Simulation summary

compound, space group, case, functional, remark, result, observed
LiY2Os, Fm-3m, (331) surface, r2SCAN+rVV10, -, vacuum work function 2.92 eV, -
AlGaCdTe₄, I4̄, -, HSE06+D3, -, calculated Eg (direct) 1.66 eV; theoretical density 5.62 g/cm^3, -
Zn₂NBr, Pna2₁, -, HSE06, -, calculated Eg 3.35 eV, band gap 3.28 eV
NbBrCl, R3̄, -, HSE06+D3, -, total magnetic moment per atom 0.11 μ_B/atom, -
La₂BaC₆, I4/mmm, -, r2SCAN+rVV10, -, ΔEf -0.19 eV/atom, -
ReNaN₂(011̄5) surface, R3m, -, r2SCAN, may be polar, γ_surf 1.90 J/m², -
MgLi₂O₂, P3̄m1, -, r2SCAN, -, ε∞ (r2SCAN) 2.88, -
ThAuPb, F-43m, (110) surface, r2SCAN, -, vacuum work function 3.89 eV, -
"Cu₂O doped to 10^18 cm⁻³ with lithium, grown at 1010 °C in 10^−1 bar of hydrogen with the anion chemical potential a fraction 1 of the way from the anion-poor to the anion-rich limit, and subsequently annealed at 400 °C", -, -, HSE06 defect energies in mass-action equilibrium, "hydrogen from H2 or its compound with the anion, whichever gives it the lower chemical potential", compensating charge density (log10 of the value in cm⁻³) 15.05, -
SiB3CP3, P3m1, -, r2SCAN, -, calculated Eg 0.93 eV, -
2H-AlP, -, -, r2SCAN+rVV10, -, theoretical density 2.35 g/cm^3; cohesion energy 4.37 eV/atom, "AlP (F-43m): density 2.42 g/cm³, cohesive energy 4.26 eV per atom"
GaInBeTe₄(100) surface, I4̄, against: TiO2, r2SCAN+rVV10, -, ionization potential (semilocal DFT) 5.66 eV; CBM depth below vacuum (semi-local functional) 4.44 eV, -